Simulation summary

According to PET-MAD-S 1.6 (machine-learned potential), CsCl-type RuSi (space group Pm-3m) (+1.5% biaxial strain in the (110) plane) has a V/N of 12.6 Å3/atom.
According to PET-MAD-S 1.6 (machine-learned potential), Pb2Ge2Se2TeS (space group P4/mmm) has a V/N of 27.2 Å3/atom.
At the Stillinger-Weber (force field) level, ZnHgCdTe3 (space group P3m1, #156) (-1.2% (0001) biaxial strain) shows a V/N of 31.4 Å3/atom.
According to PBEsol, SnGe3Si8 (space group P3m1, #156) (+1.2% (0001) biaxial strain) has a V/N of 22.2 Å3/atom.
According to LAK, ordered InP0.25As0.75 (space group R3m, #160) (+3% (0001) biaxial strain) has a V/N of 30.4 Å3/atom.
According to LDA, beta-AlNi (under 8 GPa pressure) has a V/N of 10.8 Å3/atom. Experimentally, AlNi (Pm-3m) at ambient pressure has a volume of 11.96 Å³/atom (diffraction).
According to MACE-MPA-0 (machine-learned potential), AlMn2P2 (space group Cmmm, #65) (remark: doubtful: it relaxed to a cell whose proportions differ from the given one's by over 8%) has a V/N of 14.6 Å3/atom.
At the MACE-MPA-0 (machine-learned potential) level, TaZrC2 (space group P4/mmm, #123) shows a V/N of 12.1 Å3/atom.
According to PET-OMat-S (machine-learned potential), AlInMgO4 (space group R3m, #160) (under 6 GPa pressure) has a V/N of 11.1 Å3/atom.
According to MACE-MPA-0 (machine-learned potential), rock-salt LiCl (+1.5% (110) biaxial strain) has a V/N of 17.8 Å3/atom. Experiment gives unstrained LiCl (Fm-3m) a volume of 17.00 Å³/atom (diffraction).
At the PBE level, AlNaAsI (space group Fmmm, #69) (-0.5% (010) biaxial strain) shows a V/N of 27.8 Å3/atom.
At the PBE level, Sr2NiGe2Si (space group Fddd) shows a V/N of 23.4 Å3/atom.
At the PET-MAD-S 1.6 (machine-learned potential) level, Cu2Nb (space group P6422, #181) (under 1.5 GPa pressure) shows a V/N of 14.0 Å3/atom.
At the PBE level, ordered In0.2Ga0.4Al0.4As (space group Cm, #8) (+1% (001) biaxial strain) shows a V/N of 25.0 Å3/atom.
At the PBE+D4 level, ordered AlP0.25As0.5Sb0.25 (space group Pmm2, #25) (under uniaxial strain of +0.8% in the [100] direction) shows a V/N of 23.6 Å3/atom.
At the PBE level, ScCa2Te3F (space group I4mm, #107) (under 3 GPa pressure) shows a V/N of 29.4 Å3/atom.